{"compound": "O11Zr6", "space_group": "#25", "method": "r2SCAN", "formation energy [eV/atom]": -3.56}
{"compound": "Ag2SiTe4Zn", "space_group": "#121", "method": "HSE06+D3", "formation energy [eV/atom]": -0.17}
{"compound": "BaO3Zn2", "space_group": "#71", "method": "r²SCAN+rVV10", "formation energy [eV/atom]": -2.09}
{"compound": "Ag2SSiTe3Zn", "space_group": "#8", "method": "r2SCAN", "formation energy [eV/atom]": -0.27}
{"compound": "O6PaSr3", "space_group": "#148", "method": "r2SCAN", "formation energy [eV/atom]": -3.22}
{"compound": "CCo14Pd2Si16", "space_group": "#1", "system": "no spin", "method": "r2SCAN", "formation energy [eV/atom]": -0.33}
{"compound": "Al7Hf", "space_group": "#225", "method": "r2SCAN", "formation energy [eV/atom]": -0.15}
{"compound": "N2WY", "space_group": "#2", "method": "r2SCAN", "formation energy [eV/atom]": -1.07}
{"compound": "SSc4", "space_group": "#166", "method": "r2SCAN", "formation energy [eV/atom]": -0.79}
{"compound": "Li2RhSr", "space_group": "#59", "method": "r2SCAN", "formation energy [eV/atom]": -0.11}
{"compound": "GdNO4", "space_group": "#39", "method": "r2SCAN", "formation energy [eV/atom]": -1.76}
{"compound": "In31IrTe16Se32", "space_group": "Cm", "method": "r²SCAN+rVV10", "formation energy [eV/atom]": -0.54}
{"compound": "ErVO3", "space_group": "Pnma", "method": "r²SCAN+U", "formation energy [eV/atom]": -3.33}
{"compound": "CaF6Sn", "space_group": "#148", "method": "r2SCAN", "formation energy [eV/atom]": -3.32}
{"compound": "CaGeO3", "space_group": "#15", "method": "r2SCAN", "formation energy [eV/atom]": -2.50, "measured": "CaGeO3 (P-1): formation enthalpy -1280 kJ/mol (298 K, thermochemical tables)"}
{"compound": "Ni2Ru", "space_group": "#12", "method": "r2SCAN", "formation energy [eV/atom]": 0.11}
{"compound": "monoclinic NbTe2", "space_group": "#12", "method": "r2SCAN", "formation energy [eV/atom]": -0.54}
{"compound": "orthorhombic Cu2GeSe3", "method": "r2SCAN", "formation energy [eV/atom]": -0.29, "measured": "formation enthalpy -174.5 kJ/mol (298 K, EMF)"}
{"compound": "Al3CuMn2", "space_group": "#65", "method": "r2SCAN", "formation energy [eV/atom]": -0.29}
{"compound": "double perovskite Ba2CoO6W", "method": "r²SCAN+U", "formation energy [eV/atom]": -2.63}
{"compound": "AgGaSnSe4", "space_group": "I-4", "method": "r2SCAN", "formation energy [eV/atom]": -0.49}
{"compound": "B1 SSr", "method": "r²SCAN+rVV10", "formation energy [eV/atom]": -2.49, "measured": "formation enthalpy -452.3 kJ/mol (298 K)"}
{"compound": "BaO21V8", "space_group": "#2", "method": "HSE06", "formation energy [eV/atom]": -2.44}
{"compound": "Ga2GeN4Zn", "space_group": "#31", "method": "HSE06+D3", "formation energy [eV/atom]": -0.50}